r2SCAN+rVV10 gives Pb4Sn4Te5Se3 in #8 a volume of 31.2 Å³/atom.

DFT (r2SCAN) gives Y6Ir3Co2NiZn3 in #44 a volume of 19.1 Å³/atom.

PET-OMAD-S (machine-learned potential) predicts that Cs2WBr6 (cesium hexabromotungstate(IV)) in #225 has a volume of 32.6 Å³/atom. Experiment gives it a volume of 34.34 Å³/atom (diffraction).

DFT (PBEsol) predicts that ordered Sn0.5Si0.5O2 in #47 has a volume of 10.1 Å³/atom.

DFT (r2SCAN) predicts that Ca4Po3Te in #221 has a volume of 34.4 Å³/atom.

DFT (PBEsol) gives NbVC in C2/m a volume of 12.4 Å³/atom.

SevenNet-l3i5 (machine-learned potential) gives ScTi3Co8 in R3m a volume of 12.6 Å³/atom.

HSE06+D3 gives InGa5TeSe5 in #8 a volume of 27.0 Å³/atom.

DFT (PBEsol) gives Mo3RuGe4 in R3 a volume of 14.8 Å³/atom.

DFT (r2SCAN) predicts that VS in Pnma has a volume of 13.5 Å³/atom. When it is measured, the volume is 14.11 Å³/atom (diffraction).

DFT (r2SCAN) predicts that ordered Na0.75Li0.25O in #8 has a volume of 12.6 Å³/atom.

MACE-MPA-0 (machine-learned potential) predicts that Li2WO4 (lithium tungstate) in #148 has a volume of 14.6 Å³/atom. Measurements on Li2WO4 (R-3) find a volume of 13.61 Å³/atom (diffraction).

DFT (r2SCAN) gives HoPdBi in F-43m a volume of 25.3 Å³/atom.

HSE06+D3 gives BiSb5SeTe8 in #8 a volume of 32.2 Å³/atom.

DFT (r2SCAN) predicts that Cs2CuAs in Cmcm has a volume of 35.1 Å³/atom.

PET-OMat-S (machine-learned potential) gives PbCd2Sn2Te5 in Cm a volume of 31.8 Å³/atom.